DFT results

According to GGA-PBEsol, tetragonal MnRu5Al4 intermetallic (P4/mmm) has a total magnetic moment per atom of 0.21 Bohr magnetons per atom.

At the DFT-LDA level, cubic CrAl intermetallic (Fd-3m) (+3% biaxial strain parallel to (110), zero out-of-plane strain) shows a total magnetic moment per atom of 0.00 Bohr magnetons per atom.

According to DFT-LDA, cubic Ba2FePbO6 (barium iron lead oxide) (Fm-3m) (at p = 12 GPa) (remark: not the ground state) has a total magnetic moment per atom of 0.34 Bohr magnetons per atom.

According to GGA-PBEsol, tetragonal UBiTe (uranium bismuth telluride) (P4/nmm) has a total magnetic moment per atom of 0.89 Bohr magnetons per atom. In the lab, it shows a saturation moment per atom of 0.7333 μB (single crystal, along c, 2 K, VSM magnetisation against field).

At the OFR2 level, CrCo2Ge (P4/mmm) (-1.6% biaxial strain in the (110) plane) shows a total magnetic moment per atom of 1.00 Bohr magnetons per atom.

At the r2SCAN meta-GGA level, hexagonal CoNiAg2 intermetallic (P-6m2) (remark: doubtful: two programs disagree under PBEsol) shows a total magnetic moment per atom of 0.58 Bohr magnetons per atom.

At the HISS level, monoclinic PdNi3 intermetallic (C2/m) (FM ordering) shows a total magnetic moment per atom of 0.67 Bohr magnetons per atom. When Ni0.75Pd0.25 (alloy, Fm-3m) is measured, the saturation moment per atom is 0.59 μB.

According to GGA-PBEsol, cubic Ti3Ru intermetallic (Fm-3m) has a total magnetic moment per atom of 0.41 Bohr magnetons per atom.

At the GGA-PBEsol level, orthorhombic Mn4CoPdNi2 intermetallic (Cmmm) (at p = 10 GPa) shows a total magnetic moment per atom of 0.10 Bohr magnetons per atom.

According to r2SCAN meta-GGA, rhombohedral Co4Ag3 intermetallic (R-3m) (+0.75% [11-20] uniaxial strain) has a total magnetic moment per atom of 1.06 Bohr magnetons per atom.

According to r2SCAN+rVV10, tetragonal Co2IrNi3Ga2 intermetallic (P-4m2) ((001) in-plane biaxial strain of -0.75%) has a total magnetic moment per atom of 0.58 Bohr magnetons per atom.

At the TASK level, trigonal NaBaVF6 (sodium barium vanadium fluoride) (P312) ((0001) in-plane biaxial strain of +0.5%) shows a total magnetic moment per atom of 0.22 Bohr magnetons per atom.

According to GGA-PBEsol, tetragonal TbMnSb2 (terbium manganese antimonide) (P4/nmm) ((001) in-plane biaxial strain of -1.2%) has a total magnetic moment per atom of 1.45 Bohr magnetons per atom.

At the GGA-PBEsol level, tetragonal Fe3CoAl4 intermetallic (P4/mmm) (at p = 2 GPa) shows a total magnetic moment per atom of 0.22 Bohr magnetons per atom.

At the GGA-PBEsol level, rhombohedral Mg2Mn2S3Se (R3m) (using the Mg2Cd2S3Se cell parameters) shows a total magnetic moment per atom of 1.25 Bohr magnetons per atom.

According to PBEsol+SOC, cubic MnRhCoAl intermetallic (P-43m) has a total magnetic moment per atom of 1.08 Bohr magnetons per atom.